DFT results

niobium palladium silicide (NbPdSi) (#194) by SevenNet-0 (machine-learned potential) → volume per atom 15 Å³ per atom
AlB2-type yttrium diboride (#191) by PET-OMat-S (machine-learned potential) → volume per atom 12 Å³ per atom [expt.: volume = 11.98 Å³/atom (diffraction)]
MnCo$_2$Pb intermetallic (#225) by DFT-HSE06 (remark: doubtful) → volume per atom 17 Å³ per atom
Ga2Al2N3As (Cmm2) by DFT-PBEsol → volume per atom 13 Å³ per atom
AgAuSn$_2$ intermetallic (#123) by SCAN+rVV10 → volume per atom 21 Å³ per atom
Sn$_2$Si$_2$Ge$_3$C (#35) by HSE12s → volume per atom 21 Å³ per atom
Hf$_2$MoAu intermetallic (#225) by MS2 → volume per atom 18 Å³ per atom
molybdenum phosphide (Mo$_2$P$_3$) (#187), +2.25% biaxial strain parallel to (0001) by revTPSS → volume per atom 16 Å³ per atom
MgAg$_2$GeS$_4$ (#121) by SCAN → volume per atom 22 Å³ per atom
beryllium indium aluminum telluride (BeInAlTe$_4$) (#82) by MACE-MPA-0 (machine-learned potential) → volume per atom 32 Å³ per atom
hexagonal gallium mononitride by PET-OMat-S (machine-learned potential) → volume per atom 12 Å³ per atom [expt.: volume = 11.52 Å³/atom (diffraction)]
YZnNiGe2 (F222) by BEEF-vdW → volume per atom 17 Å³ per atom
YScTa (I4mm) by optB88-vdW → volume per atom 24 Å³ per atom
CoCuAl$_2$ intermetallic (#44) by MACE-MPA-0 (machine-learned potential) (remark: doubtful: it relaxed to a cell whose proportions differ from the given one's by over 8%) → volume per atom 12 Å³ per atom
ordered In$_{0.5}$Ga$_{0.25}$Al$_{0.25}$Sb (#115) by PET-OMat-S+D3(BJ) (machine-learned potential) → volume per atom 32 Å³ per atom
ordered Ge$_{0.75}$Si$_{0.25}$O$_2$ (#47) by PET-OMat-S (machine-learned potential) → volume per atom 9 Å³ per atom
scandium sulfide (Sc$_3$S$_2$) (#166), -1.2% [0001] uniaxial strain by DFT-r2SCAN → volume per atom 20 Å³ per atom
orthorhombic SrCuO$_2$, under 5 GPa by DFT-HSE06 → volume per atom 14 Å³ per atom
Ti$_2$PtAg intermetallic (#123) by DFT-r2SCAN → volume per atom 16 Å³ per atom
Ag$_2$TeI$_6$ (#148) by r2SCAN+rVV10+SOC → volume per atom 35 Å³ per atom
Zr$_2$MoPt intermetallic (#225) by DFT-HSE06 → volume per atom 18 Å³ per atom
HfTaIn$_4$ intermetallic (#123) by BEEF-vdW → volume per atom 23 Å³ per atom
Pt2SeS (Fmmm) by SG4 → volume per atom 20 Å³ per atom
In$_6$NP$_4$As (#146), -2% biaxial strain parallel to (0001) by SevenNet-l3i5+D3(BJ) (machine-learned potential) → volume per atom 23 Å³ per atom
ordered Cs$_{0.5}$Rb$_{0.5}$InO$_2$ (#82) by DFT-PBEsol → volume per atom 20 Å³ per atom
KNO$_3$ (nitrate of potash) (#155) by DFT-HSE06 → volume per atom 18 Å³ per atom [expt.: KNO3 (R3m): volume = 15.92 Å³/atom (diffraction)]
YSCl (#59) by optPBE-vdW → volume per atom 27 Å³ per atom
SrMg2As2 (P-3m1), +3% uniaxial strain along [0001] by DFT-PBEsol → volume per atom 25 Å³ per atom
ZrIrCoAl (F-43m), +1.2% biaxial strain in the (001) plane by DFT-HSE06 → volume per atom 15 Å³ per atom
Hf2TaC2 (R-3m) by HSEsol → volume per atom 14 Å³ per atom
HfPdCu$_4$ intermetallic (#216) by MACE-MPA-0 (machine-learned potential) → volume per atom 14 Å³ per atom
ordered In$_{0.25}$Al$_{0.75}$P (#156) by AM05 → volume per atom 22 Å³ per atom